First-principles data

[GW (G₀W₀@PBE)] Al2B3N5 in C2, no. 5: computed smallest direct gap = 5.300 eV
[r²SCAN] LaY3O6 in R3, no. 146, biaxially strained by +2.4% in the (0001) plane: hole mass (harmonic mean over directions) = 2.207 m_e
[PBEsol] La2FeAlO6 in R-3, -3% biaxial strain in the (0001) plane (remark: doubtful): density of states within about 0.2 eV of the Fermi level = 0.444 states/eV per atom, spin polarisation near the Fermi level = -100 %, largest spin moment on one atom = 0.869 μB, energy relative to the unstrained cell = 23.09 meV/atom
[PBE] Au5Sn in R32, no. 155: volume = 18.9 Å³/atom [expt.: volume 17.88 Å³/atom (diffraction)]
[PBE0] ordered AlAs0.25Sb0.75 in Cm, no. 8, +1.5% biaxial strain parallel to (010), zero out-of-plane strain: computed band gap = 1.97 eV
[PBEsol] calcium nitride chloride in R-3m, no. 166, uniaxially strained by -3% along [0001] (remark: without LO-TO splitting): highest zone-center phonon = 427 cm-1
[GFN1-xTB (tight binding)] Co4Ni4Si3Ge in Pm, no. 6, uniaxially strained by +1% along [010]: energy relative to the unstrained cell = 0.163 meV/atom, uniaxial stress, positive in tension = 0.470 GPa
[PBEsol] LuRuB in P-62m, +2% biaxial strain in the (0001) plane: volume = 14.0 Å³/atom
[mBJ] CdHfAs2O8 in I-4m2, no. 119: computed band gap = 4.81 eV
[rev-vdW-DF2] GeGa2Te4 in R3m, no. 160, biaxially strained by +0.8% in the (0001) plane: strain normal to the (0001) plane = -0.846 %
[PET-MAD-S 1.6 (machine-learned potential)] SnAl2 in P-3m1: volume = 19.9 Å³/atom
[PBE] Pd12Sn3Sb in Pmm2, no. 25, using the Cu12Sn3Sb cell parameters: density of states within about 0.4 eV of the Fermi level = 0.394 states/eV per atom
[WC] CuNi2O4 in Fd-3m, no. 227, biaxially strained by +1.6% in the (001) plane: largest spin moment on one atom = 0.344 μB
[GW (G₀W₀@PBE)] alpha-gallium sesquioxide, biaxially strained by +2.4% in the (0001) plane: computed band gap = 4.06 eV [expt.: unstrained Ga2O3 (α, corundum, R-3c): band gap 5.1 eV]
[LAK] L12 TiZn3 in Pm-3m, no. 221: volume = 15.2 Å³/atom [expt.: volume 15.20 Å³/atom (diffraction)]
[HSE06@PBE] CdHgCa2S4 in P3m1, no. 156: computed smallest direct gap = 1.714 eV